We ran PBE on LiCuCl2 (P3m1) and found that its bulk modulus is 34 GPa.
We ran r²SCAN on SnGeSi14 (Amm2) and found that its hole mass (harmonic mean over directions) is 0.202 m_e.
When α-ZnP2 is calculated with PET-MAD-S 1.6 (machine-learned potential), the volume is 19.7 Å³/atom. In experiments on it, the volume is 19.82 Å³/atom (diffraction).
When substitutional S on the N site (site 2 of 2) in B3N2P (P3m1) (1 in 8) is calculated with r²SCAN (remark: doubtful), the substitution energy is 3.62 eV.
We ran PBEsol on a CdZnSe2(11-20) slab (P3m1) (6.2 Å film) and found that its ionization potential is 5.86 eV.
When S substituting for O (4-fold site) in HfZr2TiO8 (Fmm2) (1 in 16) is calculated with r²SCAN, the substitution energy is 4.25 eV.
When Ni2InSb (Pmn21) is calculated with RPBE, the volume is 17.6 Å³/atom.
We ran PBE on a tetragonal WSi2(001) slab (7.8 Å film) and found that its surface energy is 2.43 J/m2.
We ran PBEsol on RbCu4S3 (P4/mmm) and found that its lattice constant a is 3.847 Å and its lattice constant c is 9.362 Å. In the lab, RbCu4S3 (P4/mmm) shows a = 3.928, c = 9.43 Å (KCu4S3 type, single crystal, X-ray diffraction).
We ran HSE06 on an InN(11-20) slab (5.3 Å film) and found that its theoretical band gap is 1.29 eV. In the lab, bulk InN (P63mc) shows a band gap of 0.7 eV (photoluminescence).
When a neutral vanadium self-interstitial in ZrVSe4 (Pc) (24-atom cell, from the pure elements) is calculated with PET-OMat-S (machine-learned potential), the formation energy is -0.77 eV.
When MnFe2Co (P4mm) is calculated with MEAM (force field), the shear modulus (Hill average) is 64.43 GPa, the Young's modulus (Hill average) is 172.4 GPa, the elastic constant C11 is 207.5 GPa, the elastic constant C12 is 167.6 GPa, the elastic constant C13 is 152.3 GPa and the elastic constant C33 is 241.3 GPa.
We ran PBEsol on a 2D sheet of Al2In3GaSe6 (remark: doubtful) and found that its electron affinity is 3.99 eV.
When the (11-20) surface of breithauptite (NiSb) (P6_3/mmc) (3.9 Å film) is calculated with PBEsol, the surface energy is 0.94 J/m2.
We ran PBEsol on cubic ZrN and found that its bulk modulus is 270 GPa. Experimentally, it has a bulk modulus of 249 GPa (cubic rocksalt).
We ran rev-vdW-DF2 on RuPdZnPb (P4mm) (remark: doubtful: it includes the strain energy of another functional's geometry) and found that its formation energy is 0.16 eV/atom.
We ran PBEsol on Zr2TaNbN4 (Pmm2) and found that its density of states within about 0.4 eV of the Fermi level is 0.340 states/eV per atom.
When Ta2NbVO10 (Pm) is calculated with r²SCAN, the lattice constant b is 3.722 Å, the lattice constant c is 7.196 Å, the β of the conventional cell is 92.59 ° and the mean distance from Nb to its 6 nearest neighbours is 2.010 Å.
When a SrCd2Sb2(11-20) slab (P-3m1) (7.2 Å film) is calculated with PBE, the surface energy is 0.45 J/m2.
When a sheet of SnSSe (P-3m1) (2 layers) is calculated with PBE+D3(BJ), the ionization potential is 6.00 eV.
We ran optB88-vdW on the neutral Cu interstitial in Pb6SiO8 (P6_3mc) (30-atom cell, from the pure elements) (remark: doubtful: it includes the strain energy of another functional's geometry) and found that its formation energy is 1.32 eV.
When a CuPt-ordered Ga2AsSb(11-20) slab (R3m) (8.5 Å film) is calculated with LDA (remark: doubtful: it includes the strain energy of another functional's geometry), the surface energy is 0.66 J/m2.
When an alpha-LiFeO2-type LiInO2(001) slab (7.1 Å film) is calculated with HSE06@PBE, the electron affinity is 4.25 eV.
We ran HSE06 on a neutral As monovacancy (site 4 of 5) in Al6PAs5 (P3m1) (48-atom cell) (remark: doubtful) and found that its net spin moment of the cell is 0.500 μB and its largest spin moment on one atom is 0.037 μB.
We ran PBEsol on a BeGeAs2(11-20) slab (P3m1) (5.7 Å film) and found that its mean distance to the nearest neighbour is 2.269 Å, its distance between the film's outermost nuclei is 4.244 Å and its shortest distance between two atoms is 2.199 Å.
When the (010) surface of Ta2NbCN2 (Amm2) (4.6 Å film) is calculated with PBE, the mean distance to the nearest neighbour is 2.007 Å, the distance between the film's outermost nuclei is 3.727 Å and the shortest distance between two atoms is 1.967 Å.
We ran LAK on Nb2Mo2Se5S (Pm) (remark: doubtful: it includes the strain energy of another functional's geometry) and found that its formation energy is -0.74 eV/atom.
When a neutral Ga monovacancy (site 4 of 4) in InGa4AlN6 (P3m1) (36-atom cell, from the pure elements) is calculated with PBEsol, the formation energy is 7.60 eV.
When a 2D sheet of TaSn2S5Se is calculated with PBEsol, the lattice constant a is 6.388 Å, the lattice constant b is 11.00 Å and the height between the outermost atoms is 3.014 Å.
When a neutral Te vacancy (site 7 of 7) in WMo3SeTe7 (P3m1) (36-atom cell, from the pure elements) is calculated with PET-MAD-S 1.6 (machine-learned potential) (remark: doubtful: it includes the strain energy of another functional's geometry), the formation energy is 2.62 eV.
When Al4PAs3 (Amm2) is calculated with PBEsol, the lattice constant a is 3.976 Å, the lattice constant b is 7.952 Å and the lattice constant c is 11.24 Å.
When a LiAuF6(10-10) slab (R-3) (5.8 Å film) is calculated with PBEsol, the mean distance to the nearest neighbour is 1.842 Å, the distance between the film's outermost nuclei is 6.889 Å and the shortest distance between two atoms is 1.493 Å.